Calculated properties

Calculations on rock salt calcium monoselenide in Fm-3m with PBEsol yield a bulk elastic modulus of 52 GPa. Measurements on CaSe (Fm-3m) find a bulk modulus of 51 GPa.

With PET-OMAD-S (machine-learned potential), we obtain for B2 LuZn in Pm-3m a bulk elastic modulus of 74 GPa.

With PBEsol, we obtain for HfNbC2 in P4/mmm (1 + 1 superlattice) a bulk elastic modulus of 285 GPa.

With PET-OMAD-S (machine-learned potential), we obtain for cubic elemental tantalum in Im-3m a bulk elastic modulus of 177 GPa. Experimentally, Ta (Im-3m) has a bulk modulus of 194 GPa (bcc, ultrasonic measurement).

Calculations on cubic In₃ScN₄ in Pm-3m with PBEsol yield a bulk elastic modulus of 185 GPa.

Calculations on rhombohedral RbO₃Br in R3m with PBEsol yield a bulk elastic modulus of 19 GPa.

Calculations on NiAs-type palladium monoantimonide with PBEsol yield a bulk elastic modulus of 122 GPa.

With PET-OMAD-S (machine-learned potential), we obtain for Heusler InCu₂Ti a bulk elastic modulus of 125 GPa.

With PBEsol, we obtain for cubic TiZr₃N₄ in Pm-3m a bulk elastic modulus of 272 GPa.

Calculations on cubic zinc telluride with PBEsol yield a bulk elastic modulus of 52 GPa. Measurements on it find a bulk modulus of 51 GPa.

With PBEsol, we obtain for tetragonal AlAg₂Ti in P4mm a bulk elastic modulus of 121 GPa.

With PBEsol, we obtain for L12 Ga₃Sc in Pm-3m a bulk elastic modulus of 83 GPa.